{"formula": "nickel germanide", "sg": "P6_3/mmc", "xc": "PET-OMat-S (machine-learned potential)", "volume [Å³/atom]": 14.1, "expt.": "NiGe (Pnma): volume 13.40 Å³/atom (diffraction)"}